Computed values

| Crystal | Symmetry | Theory | Formation energy [eV/atom] | expt. |
|---|---|---|---|---|
| RbCu2VS4 | Ama2 | DFT-PBE | -0.85 | - |
| α-MoO3 | Pnma | vdW-DF3-opt2 | -2.06 | formation enthalpy = -745.3 kJ/mol, or -1.931 eV/atom (298 K, Kubaschewski thermochemical tables) |
| IrSi3 | P63mc | HSE06+D3 | 0.01 | - |
| YCo3B2 | P6/mmm | RPBE | -0.45 | - |
| K2Si2O5 | Cc | r2SCAN+D4 | -2.76 | formation enthalpy = -2508.7 kJ/mol (monoclinic, 298 K) |
| rutile-type CrO2 | - | rev-vdW-DF2 | -2.07 | formation enthalpy = -582 kJ/mol (298 K) |
| orthorhombic GdAlO3 | - | rev-vdW-DF2 | -3.50 | formation enthalpy = -1785 kJ/mol (perovskite, 298 K) |
| Zn2MoO4(TeO3) | P21 | vdW-DF-cx | -1.59 | - |
| Re2Al | I4/mmm | BEEF-vdW, with its ensemble's spread | -0.25 | - |
| C15 ScIr2 | Fd-3m | HSE06, corrected for spin-orbit coupling | -0.83 | formation enthalpy = -199 kJ/mol, or -0.687 eV per atom (by direct synthesis calorimetry) |
| GdSi | Pnma | optB88-vdW | -0.78 | - |
| Ba2GdInSe5 | Cmc21 | vdW-DF3-opt2 | -1.69 | - |